DFT results

Q: What does HSE06 give for distorted-rutile niobium dioxide in I41/a (+1.2% shear, axes [001] and [110])?
A: The average distance from each atom to its closest neighbor is 1.947 Å, the d_min(Nb–first shell) is 1.912 Å and the maximum first-shell Nb–neighbour separation r_max is 2.173 Å.

Task: estimate the PBEsol result for Br6K2Ta in Fm-3m (+1.2% axial strain in the [110] direction).
Answer: average volume per atom 30.8 Å³ per atom

Task: estimate the r²SCAN+rVV10 result for Al6Co4IrNi in P4mm (remark: doubtful).
Answer: E_f -0.64 eV per atom

Q: What does PET-MAD-S 1.6 (machine-learned potential) give for SrAgPb in P-62m (remark: doubtful: it relaxed to a cell whose proportions differ from the given one's by over 8%)?
A: The average volume per atom is 28.7 Å³ per atom.

Task: estimate the r²SCAN+SOC result for Al5Ag in Pmma.
Answer: DOS within ~0.4 eV of E_F 0.340 states/eV per atom

Q: What does LDA give for Li3MgRu4Zn4 in Cm?
A: The DOS within ~0.4 eV of E_F is 0.513 states/eV per atom.

Task: estimate the r2SCAN result for Cr2S4Zr in C2/m (spin-polarized, FM).
Answer: magnetic moment 1.04 Bohr magnetons per atom

Task: estimate the TM result for In2Mg2O5 in P-3m1.
Answer: harmonic mean of the directional hole effective masses 1.045 m_0

Task: estimate the PBEsol result for AgCoCuNi in Pmm2 (-1% axial strain in the [001] direction).
Answer: orbital moment m_orb of the most strongly magnetic element 0.122 Bohr magnetons, strain energy E_s 0.710 meV/atom and longitudinal stress in uniaxial tension (+) or compression (−) -1.649 GPa

Task: estimate the PET-OMat-S (machine-learned potential) result for Pt7Rh in Fm-3m.
Answer: E_f 0.00 eV per atom

Q: What does PET-OMat-S (machine-learned potential) give for Ni5CdAs in P4/mmm?
A: The polycrystalline shear modulus in the Voigt-Reuss-Hill approximation is 47.67 GPa, the aggregate Young's modulus Y (VRH) is 129.4 GPa, the elastic modulus C11 is 189.3 GPa, the elastic modulus C12 is 133.5 GPa, the elastic modulus C13 is 129.6 GPa and the elastic modulus C33 is 199.2 GPa.

Q: What does PET-OMat-S (machine-learned potential) give for Al2N5Sc2Y in C2/m (biaxially strained by -1% in the (001) plane)?
A: The average volume per atom is 10.8 Å³ per atom.

Task: estimate the WC result for Fe4Pd3Pt in I4/mmm (spin-paired calculation).
Answer: DOS within ~0.4 eV of E_F 2.107 states/eV per atom

Q: What does mBEEF give for V2Au in C2/m (+0.5% biaxial strain in the (100) plane)?
A: The DOS within ~0.2 eV of E_F is 0.991 states/eV per atom.

Task: estimate the PBEsol result for BaHfO6Pb2 in P4mm.
Answer: electron effective mass m* 0.21 m_0

Q: What does LDA (VWN) give for GaInSb2 in P4/mmm?
A: The DOS within ~0.2 eV of E_F is 0.585 states/eV per atom and the mean Fermi velocity ⟨v_F⟩ is 8.753 10⁵ m/s.

Task: estimate the PBEsol result for NiAlAsSe in R3m.
Answer: softest optical mode frequency at q = 0 (negative if unstable) 50.93 cm-1

Task: estimate the r2SCAN result for sodium octafluorotantalate in C2/c (2 GPa).
Answer: average volume per atom 11.7 Å³ per atom
In experiments on Na3TaF8 (C2/c) at ambient pressure, the volume is 12.28 Å³/atom (153 K, diffraction).

Task: estimate the PET-MAD-S 1.6 (machine-learned potential) result for Br5CuNa4 in R3m.
Answer: average volume per atom 31.5 Å³ per atom

Task: estimate the r2SCAN result for Al4IrRh3 in P4/mmm.
Answer: DOS within ~0.2 eV of E_F 0.265 states/eV per atom, polycrystalline shear modulus in the Voigt-Reuss-Hill approximation 115.8 GPa, aggregate Young's modulus Y (VRH) 296.2 GPa, elastic modulus C11 362.9 GPa, elastic modulus C12 152.8 GPa and elastic modulus C13 155.4 GPa

Q: What does r²SCAN+rVV10 give for GaSiV2 in P63/mmc?
A: The average volume per atom is 14.9 Å³ per atom.

Task: estimate the PBEsol result for Ba2Zn3 in R-3m.
Answer: E_f -0.07 eV per atom

Task: estimate the AK13 result for Al3As3InSb in Amm2.
Answer: calculated bandgap 1.55 eV

Task: estimate the r2SCAN result for Au2CaSn2Y in P-3m1.
Answer: DOS within ~0.2 eV of E_F 0.448 states/eV per atom